First-principles data

compound & symmetry & system & theory & remark & result & experiment \\
\hline
Ti4PtNiAl6 & Imm2 & - & OFR2 & - & electronic density of states near the Fermi level (within about 0.4 eV) 0.693 states/eV per atom & - \\
Al3Ga4N4P3 & Imm2 & +4.5% uniaxial strain along [010] & rev-vdW-DF2 & - & electronic density of states near the Fermi level (within about 0.4 eV) 0.043 states/eV per atom; strain energy 15.38 meV per atom; uniaxial tensile stress (negative in compression) 7.243 GPa & - \\
Y2Fe17 & R-3m & - & BEEF-vdW & - & electronic density of states near the Fermi level (within about 0.4 eV) 1.162 states/eV per atom; spin polarization near the Fermi level -6.42 %; maximum site-projected spin moment 2.504 Bohr magnetons & ordered moment = 1.87 μB (for Fe, 10 K, neutron powder diffraction) \\
PtTeO & P4/nmm & on the lattice of NiTeO & PBEsol & - & electronic density of states near the Fermi level (within about 0.4 eV) 0.517 states/eV per atom & - \\
RuAl2 & Pnma & - & r2SCAN+SOC & - & electronic density of states near the Fermi level (within about 0.4 eV) 0.361 states/eV per atom; ΔE relative to Fddd 95.92 meV per atom & - \\
SrCaIr3Rh & R3m & - & r2SCAN & - & electronic density of states near the Fermi level (within about 0.4 eV) 0.897 states/eV per atom & - \\
Pt2Al & Pnma & +2.4% biaxial strain in the (010) plane, other dimensions held & optPBE-vdW & - & electronic density of states near the Fermi level (within about 0.4 eV) 0.378 states/eV per atom & - \\
VCoGe & Pnma & -1.6% biaxial strain in the (001) plane & optB88-vdW & doubtful: the average over energy may be far from the value at the Fermi level itself, and can even change the other way & electronic density of states near the Fermi level (within about 0.4 eV) 0.901 states/eV per atom & - \\